Q: What does HSE06 give for In4B2N5As (space group P3m1)?
A: The DOS near EF (about ±0.4 eV) is 0.107 states/eV per atom.

Q: What does TASK give for Sr2Pb2SiGe (space group Imma)?
A: The DOS near EF (about ±0.4 eV) is 0.489 states/eV per atom.

Task: estimate the PBEsol result for L12 PuAl3 ((001) in-plane biaxial strain of +4.5%).
Answer: DOS near EF (about ±0.4 eV) 1.157 states/eV per atom and mean in-plane stress σ∥ (positive = tensile) 6.303 GPa

Task: estimate the LAK result for LiNbCoAl (space group P-43m).
Answer: DOS near EF (about ±0.4 eV) 0.512 states/eV per atom

Q: What does r2SCAN give for Hf3C2Sb (space group P63/mmc) (-1.5% biaxial strain in the (0001) plane)?
A: The DOS near EF (about ±0.4 eV) is 0.303 states/eV per atom and the mean in-plane stress σ∥ (positive = tensile) is -5.466 GPa.

When MgV2O4 (tetragonally distorted spinel, I-4m2) is measured, the ordered moment is 0.47 μB (for V, neutron diffraction).
Task: estimate the PBEsol result for MgV2O4 (space group Cmcm) (remark: not the ground state).
Answer: DOS near EF (about ±0.4 eV) 0.608 states/eV per atom, spin polarization near the Fermi level 73.34 %, isotropic shear modulus μ (Hill approximation) 90.71 GPa, polycrystalline Young's modulus (Hill) 236.6 GPa, largest atomic spin magnetic moment 1.244 Bohr magnetons and Poisson's ratio (Voigt–Reuss–Hill average) 0.304

Q: What does optB88-vdW give for YW4Cu3O12 (space group Im-3)?
A: The DOS near EF (about ±0.4 eV) is 0.478 states/eV per atom.

Task: estimate the PBEsol result for Y5Si2O12 (space group C2/m).
Answer: DOS near EF (about ±0.4 eV) 0.528 states/eV per atom

Q: What does HSE06+D3(BJ) give for Zr4S2Se5Te (space group P3m1)?
A: The DOS near EF (about ±0.4 eV) is 0.147 states/eV per atom.

Q: What does vdW-DF-cx give for LiFeI4 (space group P2/m) (NSP calculation)?
A: The DOS near EF (about ±0.4 eV) is 1.189 states/eV per atom.

Task: estimate the HSE06+D3(BJ) result for C26H12Cl4GaSe14 (space group P21/m) (on the lattice of C26H12Cl4GaS14).
Answer: DOS near EF (about ±0.4 eV) 0.040 states/eV per atom

Task: estimate the TM result for RhGa2O6 (space group Pnnm).
Answer: DOS near EF (about ±0.4 eV) 0.556 states/eV per atom